DFT results

| crystal | symmetry | system | method | remark | atomic volume [Å^3/atom] | measured |
|---|---|---|---|---|---|---|
| CuInSn | P63mc | - | r²SCAN+rVV10 | - | 21.3 | - |
| tetragonal AuCu<sub>2</sub>In | I-4m2 | - | DFT (PBEsol) | - | 15.1 | - |
| rhombohedral SrY<sub>2</sub>P | R-3m | - | r2SCAN meta-GGA | - | 34.1 | - |
| Al2PAs | P-4m2 | at 4 GPa | DFT-LDA | - | 20.4 | - |
| tetragonal Ir<sub>3</sub>In | I4/mmm | - | DFT (PBEsol) | - | 15.2 | - |
| tetragonal NaLaVO<sub>4</sub> | P4/nmm | - | HSE12 | not the ground state | 12.7 | - |
| cubic GaB<sub>3</sub>N<sub>4</sub> | P-43m | - | TPSS | - | 7.3 | - |
| cubic GeTe | Fm-3m | - | DFT-LDA | - | 25.3 | volume = 26.81 Å³/atom (diffraction) |
| monoclinic Cu2SiS3 | Cc | +3.6% uniaxial strain along [001] | r²SCAN+D4 | - | 17.4 | - |
| paraguanajuatite (bismuth(III) selenide) | - | +2.4% uniaxial strain along [11-20] | HSE06+D3(BJ) | - | 27.5 | unstrained Bi2Se3 (R-3m): volume = 28.38 Å³/atom (diffraction) |
| tetragonal Zr<sub>3</sub>Sc<sub>3</sub>Ru<sub>2</sub>Pd<sub>4</sub> | I4/mmm | - | HISS | - | 17.8 | - |
| rhombohedral ordered GaP<sub>0.25</sub>As<sub>0.75</sub> | R3m | - | GFN1-xTB (tight binding) | - | 23.6 | - |